First-principles data

* SrWF6 (P312): vdW-DF-cx atomic volume 16.6 Å3/atom
* Zn₅CdSnO₈ (Immm): MACE-MPA-0 (machine-learned potential) atomic volume 11.7 Å3/atom
* SnBiS (C2/m): r²SCAN+rVV10 atomic volume 30.2 Å3/atom
* aluminum titanate (Pnnm), +1% biaxial strain parallel to (010): HSE06 atomic volume 11.8 Å3/atom
* MnBr₂Cl (Ama2): LDA atomic volume 21.7 Å3/atom
* Sc4ZrFe5 (P4/mmm), at 6 GPa: r2SCAN atomic volume 15.3 Å3/atom
* Mg₃InSn₄ (Pmmm): r2SCAN atomic volume 24.2 Å3/atom
* MoWTl₂O₈ (Cmmm): PET-OMat-S (machine-learned potential) atomic volume 13.7 Å3/atom
* C₅H₁₃Cl₃N₂Zn (P2₁), external pressure of 2 GPa: HSE06+D3 atomic volume 9.8 Å3/atom; vs experiment: C5H13Cl3N2Zn (P21) at ambient pressure: volume 11.21 Å³/atom (293 K, diffraction)
* Co₄NiCu₃ (R3̄m), +1% biaxial strain parallel to (101̄0): PBEsol atomic volume 10.9 Å3/atom
* IrNi3Ag4 (R3m): r2SCAN (remark: doubtful) atomic volume 14.4 Å3/atom
* NiGaSe₂ (Pmn2₁): MACE-MPA-0 (machine-learned potential) atomic volume 21.3 Å3/atom
* Ti₂Cr (I4/mmm): SCAN atomic volume 15.0 Å3/atom
* AuHgGa₂ (Cmcm): PBEsol atomic volume 19.1 Å3/atom
* B₂Br₃I₃ (P6̄), external pressure of 1 GPa: rev-vdW-DF2 atomic volume 32.0 Å3/atom
* RbKPb₂As₂ (P3m1): HSE06 atomic volume 34.7 Å3/atom
* InSc₂Ni (P4/mmm): r2SCAN atomic volume 19.0 Å3/atom
* VRhAuZn (I4̄m2): PBEsol atomic volume 14.1 Å3/atom
* Sr₂NaAuO₄ (P4/mmm): SevenNet-l3i5 (machine-learned potential) atomic volume 15.5 Å3/atom
* VPt₂S₆ (R3̄), opposite spins on successive (0001) layers: r²SCAN+rVV10 atomic volume 18.4 Å3/atom
* Ti6CrOsRu4 (Immm): PET-OMat-S (machine-learned potential) atomic volume 14.5 Å3/atom
* VZrCN (R3m), under uniaxial strain of -1% in the [0001] direction: SevenNet-l3i5 (machine-learned potential) atomic volume 10.6 Å3/atom
* Na₂LaRuO₆ (Fm3̄m): PBEsol atomic volume 14.7 Å3/atom
* Cd₂Mg₅S₄Se₃ (R3m): PBEsol atomic volume 24.6 Å3/atom